Calculated properties

Compound & Symmetry & Case & Functional & V/N [Å³ per atom] & lab value \\
\hline
ScNbSn₄ & F222, #22 & biaxial ε∥ = +1%, (010) plane & DFT-PBEsol & 22 & - \\
HfNbO₄ & Pmn2₁, #31 & - & MACE-MPA-0 (machine-learned potential) & 21 & - \\
Fe2Cr3CoO8 & Cm & - & PBE+U & 11 & - \\
Ga3P2As & F222 & - & DFT-PBEsol & 21 & - \\
cubic PbZrO₃ & Pm-3m, #221 & - & DFT (r2SCAN) & 14 & PbZrO3 (Pbam): volume = 14.25 Å³/atom (300 K, diffraction) \\
TiYSc₂O₆ & R32, #155 & - & SevenNet-l3i5+D3(BJ) (machine-learned potential) & 12 & - \\
ordered Hf₀.₅Zr₀.₅N & P4/mmm, #123 & biaxial ε∥ = +1%, (100) plane & DFT-PBEsol & 12 & - \\
Cu7GeSi & P3m1 & - & DFT-PBE & 12 & - \\
ordered PbS₀.₅Se₀.₅ & Amm2, #38 & - & rev-vdW-DF2 & 27 & - \\
RuMo & Cmmm, #65 & - & DFT (r2SCAN) & 15 & - \\
SbGaNP & Pm, #6 & +1.5% axial strain in the [001] direction & MACE-MPA-0 (machine-learned potential) & 19 & - \\
ScInO3 & R3c & -0.5% biaxial strain in the (10-10) plane & DFT (r2SCAN) & 12 & - \\
Ni2GeSi & Pmm2 & +1.6% uniaxial strain along [100] & PET-OMat-S (machine-learned potential) & 12 & - \\
WMo₂ & C2/m, #12 & - & PET-MAD-S 1.6 (machine-learned potential) & 16 & - \\
4H-SiC & P63mc & at 9 GPa & DFT (r2SCAN) & 10 & SiC (27-layer polytype, R3m) at ambient pressure: volume = 10.34 Å³/atom (diffraction) \\
Na2LaNdO4 & I-4m2 & +2% uniaxial strain along [110] & DFT-PBEsol & 16 & - \\